Computed values

Zn(NH2)2 in I-42d / DFT (PBE) / crystallographic density Dx 2.20 g/cm³ / E_compound − E_competing phases -48 meV atom⁻¹ / atomisation energy per atom 3.26 eV/atom [lab value: Zn(NH2)2 (phase not stated): density = 2.13 g/cm³ (298 K, amorphous powder)]
rhombohedral Cu3Tl4F12 in R-3 / DFT (r2SCAN) / ΔEf -1.89 eV/atom
antiperovskite Sr3SbN in Pm-3m / r2SCAN+rVV10 / crystallographic density Dx 4.81 g/cm³ / E_compound − E_competing phases -105 meV atom⁻¹ / atomisation energy per atom 3.85 eV/atom
orthorhombic ordered Cs0.75Rb0.25AlCl4 in Pmn2_1 / DFT (r2SCAN) / magnetic moment per atom 0.00 μB per atom
Li2FeO3 in Cc / r2SCAN+U / magnetic moment per atom 0.00 μB per atom
tetragonal NbZrTe in P4/nmm / r2SCAN+D4 / magnetic moment per atom 0.00 μB per atom
monoclinic VP4 in C2/c / r2SCAN+rVV10 / largest site-resolved magnetic moment 1.55 μ_B / magnetic polarization J 0.00 T / energy advantage of parallel spin alignment over the best alternative arrangement -122 meV per magnetic atom
orthorhombic IrRhMn in Imm2 / DFT (r2SCAN) / magnetic moment per atom 0.00 μB per atom
orthorhombic ThBa2O4 in Pbam / DFT (r2SCAN) / crystallographic density Dx 7.01 g/cm³ / E_compound − E_competing phases -19 meV atom⁻¹ / atomisation energy per atom 6.44 eV/atom
tetragonal ReNbO4 in I4_1md / a study of an altermagnet's splitting in HSE06 (with r2SCAN's k-mesh correction) (remark: from a coarse k-mesh) / mean altermagnetic spin-splitting energy calculated with the HSE06 hybrid functional 0.244 eV
orthorhombic Cr2SiO4 in Fddd, double counting: following, kelvin: 600 / PBEsol+DMFT at 600 K / spectral weight on magnetic ions normalised to the total at the poorer edge of the DMFT energy gap, assigned 0 if there is no gap or a broad band sets it 82 % / average long-lived magnetic moment of the Cr atoms from DMFT 3.9 μ_B
tetragonal La2O2I in P4/nmm, compare: mixture / PBE against the same mixture / ΔE_PBE vs. competing-phase mixture 1 meV atom⁻¹
monoclinic Fe3NiLi4O8 in C2/m / DFT (r2SCAN) / magnetic moment per atom 0.00 μB per atom
cubic AlCe3Cl3 in Pm-3m / DFT (r2SCAN) / largest site-resolved magnetic moment 1.08 μ_B / magnetic polarization J 0.06 T / absolute spin polarisation at the Fermi level 17 %
tetragonal Mn2Rb3Cl7 in I4/mmm / r2SCAN+U+rVV10 fit to orders, mean field / Néel temperature in the mean-field approximation from a fit to the energies of magnetic configurations 128 K
hexagonal Mo3BaS3 in P6_3/m / DFT (r2SCAN) / crystallographic density Dx 5.97 g/cm³ / E_compound − E_competing phases 71 meV atom⁻¹ / atomisation energy per atom 5.05 eV/atom / electronic density of states at the Fermi level N(EF) 0.31 per eV per atom
cubic SnEu3N in Pm-3m / DFT (r2SCAN) / crystallographic density Dx 7.71 g/cm³ / atomisation energy per atom 3.94 eV/atom / electronic density of states at the Fermi level N(EF) 1.86 per eV per atom
rhombohedral GaFeMn2O6 in R3 / r2SCAN+U / largest site-resolved magnetic moment 4.09 μ_B / magnetic polarization J 0.00 T / energy advantage of parallel spin alignment over the best alternative arrangement -32 meV per magnetic atom
rhombohedral Ta2Gd2C3 in R-3m / r2SCAN+rVV10 / V/N 15.2 Å³/atom
arsenolite (As4O6) in Fd-3m / hybrid DFT (HSE06) / calculated minimum vertical gap between the valence and conduction bands 5.47 eV [lab value: band gap = 4.0 eV (senarmontite type)]
1T-MnLi2O2 / DFT (r2SCAN) / crystallographic density Dx 3.69 g/cm³ / E_compound − E_competing phases 39 meV atom⁻¹ / atomisation energy per atom 4.34 eV/atom
rhombohedral NbScMn2O6 in R3 / DFT (r2SCAN) / magnetic moment per atom 0.00 μB per atom
orthorhombic AlFeTi in Ama2 / DFT (r2SCAN) / crystallographic density Dx 5.05 g/cm³ / E_compound − E_competing phases 28 meV atom⁻¹ / atomisation energy per atom 4.65 eV/atom / electronic density of states at the Fermi level N(EF) 0.65 per eV per atom
rhombohedral Hf5Bi2S13 in R-3m / r2SCAN+rVV10 / crystallographic density Dx 6.15 g/cm³ / E_compound − E_competing phases 45 meV atom⁻¹ / atomisation energy per atom 5.35 eV/atom
CrMoO4 in I41md / r2SCAN+U / crystallographic density Dx 5.53 g/cm³
Zn2(NH2)F3 in C2 / DFT (r2SCAN) / V/N 11.5 Å³/atom
CeCo4B4-type Rh4LuB4 / DFT (PBE) / V/N 11.6 Å³/atom [lab value: Rh4LuB4 (Ccce): volume = 11.36 Å³/atom (diffraction)]
tetragonal MnNaCl3 in I-4 / r2SCAN+U / crystallographic density Dx 2.19 g/cm³ [lab value: MnNaCl3 (ilmenite type, R-3): density = 2.62 g/cm³ (293 K, immersion in toluene)]
Sc2CrTaN4 in P63/mmc / DFT (r2SCAN) / magnetic moment per atom 0.00 μB per atom
LiBaP in P-6m2 / DFT (r2SCAN) / magnetic moment per atom 0.00 μB per atom
NaClO4 in I-42m / DFT (r2SCAN) / shear modulus μ 13.2 GPa / Young's modulus of elasticity 34 GPa
cubic MoCuTl2F6 in Fm-3m / r2SCAN+U / ΔEf -2.13 eV/atom